| formula | symmetry | theory | remark | result | experiment |
|---|---|---|---|---|---|
| orthorhombic TaSi₃C₄ | Amm2 | MACE-MPA-0 (machine-learned potential) | - | VRH shear modulus G 86.03 GPa; Young's modulus E in the Hill approximation 222.8 GPa; Voigt-Reuss-Hill Poisson ratio ν_VRH 0.295; longitudinal sound speed in the polycrystalline material 7.261 km/s; transverse acoustic velocity vT in polycrystalline form 3.916 km/s; θD from elastic constants 575.1 K | - |
| orthorhombic Al₄Cu₂Ag | Cmmm | PET-OMat-S (machine-learned potential) | - | VRH shear modulus G 27.78 GPa; Young's modulus E in the Hill approximation 75.85 GPa; Voigt-Reuss-Hill Poisson ratio ν_VRH 0.365; longitudinal sound speed in the polycrystalline material 5.007 km/s; transverse acoustic velocity vT in polycrystalline form 2.308 km/s; θD from elastic constants 309.9 K | - |
| tetragonal Pt₃ReSc₂Si₄ | P4̄m2 | MACE-MPA-0 (machine-learned potential) | - | VRH shear modulus G 40.71 GPa; Young's modulus E in the Hill approximation 113.2 GPa; elastic constant C11 215.9 GPa; elastic constant C12 138.1 GPa; elastic constant C13 156.7 GPa; elastic constant C33 217.6 GPa | - |
| orthorhombic Sn₃Cu₆AgNi₂ | Imm2 | SevenNet-0 (machine-learned potential) | - | VRH shear modulus G 19.89 GPa; Young's modulus E in the Hill approximation 56.68 GPa; Voigt-Reuss-Hill Poisson ratio ν_VRH 0.425; longitudinal sound speed in the polycrystalline material 4.072 km/s; transverse acoustic velocity vT in polycrystalline form 1.472 km/s; θD from elastic constants 204.1 K | - |
| trigonal Mn₂BiF₉ | P3̄m1 | PET-OMat-S (machine-learned potential) | - | VRH shear modulus G 23.51 GPa; Young's modulus E in the Hill approximation 64.09 GPa; Voigt-Reuss-Hill Poisson ratio ν_VRH 0.363; longitudinal sound speed in the polycrystalline material 5.311 km/s; transverse acoustic velocity vT in polycrystalline form 2.464 km/s; θD from elastic constants 318.2 K | - |
| hexagonal Sc₄GaC₂Pb | P6̄m2 | PET-OMat-S (machine-learned potential) | - | VRH shear modulus G 54.62 GPa; Young's modulus E in the Hill approximation 134.5 GPa; elastic constant C11 178.1 GPa; elastic constant C12 55.88 GPa; elastic constant C13 29.29 GPa; elastic constant C33 169.2 GPa | - |
| orthorhombic CuAu₃ | Pmmn | EAM (force field) | - | VRH shear modulus G 33.10 GPa; Young's modulus E in the Hill approximation 92.60 GPa; Voigt-Reuss-Hill Poisson ratio ν_VRH 0.399; longitudinal sound speed in the polycrystalline material 3.379 km/s; transverse acoustic velocity vT in polycrystalline form 1.386 km/s; θD from elastic constants 186.2 K | - |
| BaAg2MnS4 | I222 | SevenNet-0 (machine-learned potential) | doubtful: it relaxed to a cell whose proportions differ from the given one's by over 8% | VRH shear modulus G 11.49 GPa; Young's modulus E in the Hill approximation 31.06 GPa; Voigt-Reuss-Hill Poisson ratio ν_VRH 0.352; longitudinal sound speed in the polycrystalline material 3.239 km/s; transverse acoustic velocity vT in polycrystalline form 1.548 km/s; θD from elastic constants 181.7 K | - |
| orthorhombic MgP₂ | Cmce | DFT-r2SCAN | - | VRH shear modulus G 45.27 GPa; Young's modulus E in the Hill approximation 111.5 GPa; Voigt-Reuss-Hill Poisson ratio ν_VRH 0.231; longitudinal sound speed in the polycrystalline material 7.112 km/s; transverse acoustic velocity vT in polycrystalline form 4.207 km/s | - |
| C6H18B3Cl6N3Pb3 | R3c | rVV10 | - | VRH shear modulus G 6.61 GPa; Young's modulus E in the Hill approximation 17.23 GPa; elastic constant C11 30.21 GPa; elastic constant C12 9.92 GPa; elastic constant C13 9.20 GPa | - |
| cubic trititanium aluminide (Ti₃Al) | Pm3̄n | DFT-r2SCAN | - | VRH shear modulus G 57.95 GPa; Young's modulus E in the Hill approximation 149.3 GPa; elastic constant C11 203.8 GPa; elastic constant C12 74.30 GPa; elastic constant C44 53.82 GPa; Voigt-Reuss-Hill Poisson ratio ν_VRH 0.288 | Ti3Al (P63/mmc): shear modulus = 59 GPa, Poisson's ratio = 0.31 (polycrystal, 298 K); Ti3Al (α2, P63/mmc): Young's modulus = 145 GPa |
| V2MoZrN4 | P-6m2 | MACE-MPA-0 (machine-learned potential) | - | VRH shear modulus G 150.8 GPa; Young's modulus E in the Hill approximation 396.0 GPa; elastic constant C11 535.9 GPa; elastic constant C12 226.2 GPa; elastic constant C13 256.9 GPa; elastic constant C33 645.7 GPa | - |